Computed values

Within HSE06+D3(BJ), trigonal Hf$_{2}$TiTe$_{6}$ (P$\bar{3}$m1, trigonal) (remark: without LO-TO splitting) is found to have a highest Γ-point phonon frequency of 289 cm^-1.

monoclinic CaV$_{2}$O$_{6}$ (C2/m, monoclinic) (biaxially strained by -4.5% in the (001) plane) was studied in r²SCAN (remark: without LO-TO splitting), where its highest Γ-point phonon frequency equals 1009 cm^-1. When unstrained CaV2O6 (C2/m) is measured, the highest zone-centre phonon is 958 cm⁻¹ (powder, Raman spectroscopy).

Within PBEsol, BaZnTe2O7 (Ama2) (at 5 GPa) (remark: without LO-TO splitting) is found to have a highest Γ-point phonon frequency of 782 cm^-1.

Within PBEsol, CaZnSi (P63/mmc) (remark: without LO-TO splitting) is found to have a highest Γ-point phonon frequency of 325 cm^-1.

Within HSE06, monoclinic Ca$_{2}$O$_{2}$Cl$_{3}$ (C2/m, monoclinic) (under uniaxial strain of -3% in the [100] direction) (remark: without LO-TO splitting) is found to have a highest Γ-point phonon frequency of 1229 cm^-1.

Within PBEsol, trigonal ordered MgPbS$_{0.5}$Se$_{1.5}$ (P3m1, trigonal) (at the lattice parameters of Mg$_{2}$Hg$_{2}$SSe$_{3}$) (remark: without LO-TO splitting) is found to have a highest Γ-point phonon frequency of 399 cm^-1.

hexagonal MoNb$_{4}$N$_{5}$ (P$\bar{6}$m2, hexagonal) was studied in PET-MAD-S 1.6 (machine-learned potential) (remark: without LO-TO splitting), where its highest Γ-point phonon frequency equals 682 cm^-1.

BeZn3Te4 (P-43m) was studied in r²SCAN (remark: without LO-TO splitting), where its highest Γ-point phonon frequency equals 410 cm^-1.

Within MACE-MPA-0 (machine-learned potential), tetragonal La$_{2}$PdZnAs$_{2}$O$_{2}$ (P$\bar{4}$m2, tetragonal) (under uniaxial strain of +1.6% in the [100] direction) (remark: without LO-TO splitting) is found to have a highest Γ-point phonon frequency of 392 cm^-1.

trigonal ordered In$_{0.25}$Al$_{0.75}$As$_{0.25}$Sb$_{0.75}$ (P3m1, trigonal) (at the lattice parameters of InGa$_{3}$AsSb$_{3}$) was studied in PBEsol (remark: without LO-TO splitting), where its highest Γ-point phonon frequency equals 348 cm^-1.

tetragonal Cu$_{2}$HgTiTe$_{4}$ (I$\bar{4}$2m, tetragonal) was studied in PET-OMAD-S (machine-learned potential) (remark: without LO-TO splitting), where its highest Γ-point phonon frequency equals 285 cm^-1.

rhombohedral AgYSSe (R3m, rhombohedral) (at the lattice parameters of NaYSSe) was studied in PBEsol+D3(BJ)+SOC (remark: without LO-TO splitting), where its highest Γ-point phonon frequency equals 240 cm^-1.